lead mercury selenide PbHgSe2, nanosheet; PBEsol+D3 (remark: without LO-TO splitting); highest optical phonon frequency at Γ 186 1/cm
tantalum palladium silicide Ta3PdSi4 in Pm, monoclinic; vdW-DF-cx (remark: doubtful: it includes the strain energy of another functional's geometry); E_f -0.31 eV per atom
PbSnF2I2 in P4mm, tetragonal; PBEsol; conduction-band effective mass 0.37 m₀
NbSiC2 in P63mc, hexagonal, external pressure of 20 GPa; r2SCAN; D(E) averaged from about 0.2 eV below to about 0.2 eV above EF 0.362 states/eV per atom
HgS in P63mc; optB88-vdW; volume per atom 27.3 Å^3/atom [experiment: HgS (F-43m): volume 25.05 Å³/atom (diffraction)]
hafnium zirconium chromium nitride Hf2ZrCr2N5 in I4/mmm, tetragonal; PET-OMat-S (machine-learned potential) (remark: without LO-TO splitting); highest optical phonon frequency at Γ 612 1/cm
Al-Fe compound Al3Fe in Pm-3m, cubic; MACE-MPA-0 (machine-learned potential); volume per atom 14.0 Å^3/atom
strontium gallium hafnium oxide SrGa2HfO6 in R32, rhombohedral; PBEsol; conduction-band effective mass 0.44 m₀
rhombohedral BaTiO3 in R3m, -0.8% uniaxial strain along [0001]; PBE; volume per atom 13.4 Å^3/atom [experiment: unstrained BaTiO3 (R3m): volume 12.84 Å³/atom (diffraction)]
Nb2CN in Pmc21, at 4.5 GPa; r2SCAN; volume per atom 13.3 Å^3/atom
ordered In0.2Ga0.4Al0.4Sb in R3m, rhombohedral, (0001) biaxial strain, ε = +1%; PET-MAD-S 1.6 (machine-learned potential); E(ε) − E(0) 1.876 meV/atom; average of the two in-plane principal stresses (tension taken as positive) 0.993 GPa
CdAuP3 in C2/m; PBE+D3(BJ); computed electronic band gap 0.00 eV
MoVP2I2 in P-6m2, at 0.5 GPa; r2SCAN (remark: doubtful); net magnetic moment μ 0.50 Bohr magnetons per atom
Hf-V compound HfV in P-6m2, hexagonal; PBE; computed electronic band gap 0.00 eV
ordered CdSe0.5Te0.5 in Pmn21, orthorhombic; PBEsol; volume per atom 31.1 Å^3/atom
Fe-Pd-Pt-Ni compound Fe2PdPt3Ni2 in Pmmm, orthorhombic; MACE-MPA-0 (machine-learned potential); wavenumber of the lowest-lying optical phonon at the Brillouin zone centre (negative if imaginary) 85.77 1/cm
ordered Mg0.25Zn0.75O in Pm, monoclinic; PBE; volume per atom 12.3 Å^3/atom
ordered Cd0.25Hg0.25Zn0.5Te in I-4, tetragonal, +1.5% axial strain in the [110] direction; PBEsol; E(ε) − E(0) 1.045 meV/atom; uniaxial stress (tension positive) 0.757 GPa
Cd2SiO4 in I4/mmm, on the lattice of Ca2SiO4; PBE; wavenumber of the lowest-lying optical phonon at the Brillouin zone centre (negative if imaginary) 91.08 1/cm; average ε∞ 4.997
BaCaCu2O4 in Amm2, at 4 GPa; WC; D(E) averaged from about 0.2 eV below to about 0.2 eV above EF 0.183 states/eV per atom
scandium yttrium aluminum nitride Sc4YAl2N7 in R3m, rhombohedral, external pressure of 12 GPa; PET-OMAD-S (machine-learned potential); volume per atom 10.2 Å^3/atom
GaAl2AsSb2 in P3m1, trigonal, (0001) biaxial strain, ε = -2.25%; B3PW91; computed electronic band gap 1.18 eV
GeSi2C2Sn in Imm2; PBEsol; E_f 0.20 eV per atom
ordered NbAs0.5P0.5 in Imm2, orthorhombic, (001) biaxial strain, ε = +1%; PBE (remark: without LO-TO splitting); highest optical phonon frequency at Γ 361 1/cm
Ruddlesden-Popper Ba2SnO4 in I4/mmm; CHGNet 0.3.0+D3(BJ) (machine-learned potential); volume per atom 16.7 Å^3/atom [experiment: volume 16.17 Å³/atom (diffraction)]
ordered Zr0.5Hf0.5S2 in R-3m, rhombohedral; LAK; computed smallest valence-to-conduction band gap at the same k-point 0.524 eV
CsCl-type CsBr in Pm-3m; PET-MAD-S 1.6 (machine-learned potential); compression modulus 14 GPa [experiment: bulk modulus 16.7 GPa]
lanthanum hexaboride in Pm-3m, cubic, external pressure of 5 GPa; PET-MAD-S 1.6 (machine-learned potential) (remark: without LO-TO splitting); highest optical phonon frequency at Γ 1110 1/cm [experiment: LaB6 (Pm-3m) at ambient pressure: highest zone-centre phonon 1262 cm⁻¹ (single crystal, A1g mode, highest of the Raman-active modes, Raman scattering)]
strontium calcium vanadium oxide SrCaVO4 in I4mm, tetragonal, -1.6% axial strain in the [001] direction; PBEsol; average strain perpendicular to the loading direction 0.452 %
SbNbS4 in Cm, monoclinic; r2SCAN+D3(BJ); lattice parameter a 12.27 Å; lattice constant b 3.450 Å; unit-cell edge length c 6.302 Å; density ρ 4.337 g cm⁻³; mean distance to the closest neighbouring atom 2.484 Å; conventional unit-cell parameter β 100.1 deg
SnPt2S6 in P-31m, +2% biaxial strain in the (0001) plane, other dimensions held; PBE+D3(BJ) (remark: doubtful); average ε∞ 11.01; isotropically averaged refractive index n(λ → ∞) 3.318
Be-Fe-Al compound Be5Fe2Al4 in C2/m, monoclinic, (001) in-plane biaxial strain of -3.6%, no out-of-plane cell relaxation; PBE; D(E) averaged from about 0.4 eV below to about 0.4 eV above EF 0.361 states/eV per atom; average of the two in-plane principal stresses (tension taken as positive) -14.55 GPa